Task: estimate the r2SCAN+D3(BJ) result for triarsenic acid (H5As3O10) (P-1, triclinic).
Answer: lattice constant a 4.681 Å, lattice constant b 5.650 Å, lattice constant c 7.123 Å, density 3.623 g/cm³, mean distance to the nearest neighbour 1.306 Å and mean distance from As to its 4 nearest neighbours 1.739 Å
Experimentally, it has a = 7.27, b = 5.7, c = 4.67 Å (on the paper's own axes).

Task: estimate the r2SCAN meta-GGA result for C15 ZrV2.
Answer: lattice constant a 7.338 Å
When it is measured, a = 7.442 Å (C15).

Q: What does DFT (PBEsol) give for InGa2AlO6 (Cm)?
A: The lattice constant a is 12.32 Å, the lattice constant b is 3.073 Å, the lattice constant c is 5.985 Å, the density is 5.707 g/cm³, the mean distance to the nearest neighbour is 1.889 Å and the mean distance from Al to its 6 nearest neighbours is 1.960 Å.

Q: What does DFT (PBE) give for Mg substituting for In (site 3 of 4) in In4GaAs2Sb3 (Cm) (1 in 12)?
A: The lattice constant a is 7.775 Å, the lattice constant b is 4.491 Å, the lattice constant c is 18.67 Å, the mean distance from the doped site to its 4 nearest neighbours is 2.715 Å and the change in volume per atom is -1.005 %.

Q: What does DFT (PBEsol) give for Si-site Sb in Ge7Si (Amm2, orthorhombic) (substituted fraction x = 1/4)?
A: The lattice constant a is 4.085 Å, the lattice constant b is 8.026 Å, the lattice constant c is 11.29 Å, the mean distance from the doped site to its 4 nearest neighbours is 2.651 Å and the change in volume per atom is 2.509 %.

Task: estimate the PBE+D3(BJ) result for Ga-site Ge (site 1 of 2) in In2Ga2Se3Te (P3m1, trigonal) (dopant: Ge, 25%).
Answer: lattice constant a 4.005 Å, lattice constant c 16.50 Å, mean distance from the doped site to its 4 nearest neighbours 2.585 Å and change in volume per atom 1.318 %

Task: estimate the DFT (PBEsol) result for LaH2F (P6/mmm, hexagonal).
Answer: lattice constant a 4.143 Å and lattice constant c 4.614 Å

Q: What does DFT (PBE) give for Si-site Mg (site 4 of 5) in Ge5Si9 (C2, monoclinic) (dopant: Mg, 11.1%)?
A: The lattice constant a is 12.47 Å, the lattice constant b is 5.717 Å, the lattice constant c is 8.877 Å, the mean distance from the doped site to its 4 nearest neighbours is 2.609 Å and the change in volume per atom is 3.648 %.

Q: What does r2SCAN meta-GGA give for HfTi2Si3C6 (P31m, trigonal)?
A: The lattice constant a is 5.675 Å and the lattice constant c is 5.207 Å.

Task: estimate the r2SCAN meta-GGA result for anatase HfO2 (I41/amd).
Answer: lattice constant a 3.979 Å, lattice constant c 10.47 Å, density 8.431 g/cm³, mean distance to the nearest neighbour 2.051 Å and shortest distance between two atoms 2.051 Å
As measured, HfO2 (tetragonal, P42/nmc) has a density of 10010 kg/m³, or 10.01 g/cm³.

Q: What does DFT (PBEsol) give for Sc2Pt3Si2 (Pbam)?
A: The lattice constant a is 6.338 Å, the lattice constant b is 8.665 Å, the lattice constant c is 4.029 Å, the density is 10.98 g/cm³, the mean distance to the nearest neighbour is 2.518 Å and the shortest distance between two atoms is 2.395 Å.
Experimentally, it has a = 6.349, b = 8.68, c = 4.032 Å (298 K, diffraction, on the paper's own axes).

Q: What does DFT (PBEsol) give for stannite CuZn2GaS4?
A: The lattice constant a is 5.324 Å, the lattice constant c is 10.59 Å, the density is 4.340 g/cm³, the mean distance to the nearest neighbour is 2.289 Å and the mean distance from Zn to its 4 nearest neighbours is 2.319 Å.
In the lab, it shows a = 5.363, c = 10.587 Å (299 K, diffraction).

Q: What does DFT (PBEsol) give for Sr-site Ag in SrCdF4 (R-3m, rhombohedral) (substituted fraction x = 1/4)?
A: The lattice constant a is 3.991 Å, the lattice constant c is 18.66 Å, the mean distance from the doped site to its 8 nearest neighbours is 2.406 Å and the change in volume per atom is -0.914 %.

Q: What does DFT (PBEsol) give for NiPdSi2 (Pmn2_1, orthorhombic)?
A: The lattice constant a is 3.388 Å, the lattice constant b is 5.370 Å, the lattice constant c is 5.828 Å, the density is 6.932 g/cm³, the mean distance to the nearest neighbour is 2.333 Å and the shortest distance between two atoms is 2.332 Å.

Q: What does DFT (PBEsol) give for Ge-site Ga (site 2 of 3) in Ge3Si3N8 (Pm, monoclinic) (substituted fraction x = 1/6)?
A: The lattice constant a is 7.858 Å, the lattice constant b is 2.996 Å, the lattice constant c is 7.849 Å, the mean distance from the doped site to its 4 nearest neighbours is 1.867 Å and the change in volume per atom is 0.885 %.

Task: estimate the DFT-LDA result for LiFeSSe (P3m1, trigonal).
Answer: lattice constant a 3.509 Å, lattice constant c 6.405 Å, density 4.226 g/cm³, mean distance to the nearest neighbour 2.183 Å and shortest distance between two atoms 2.079 Å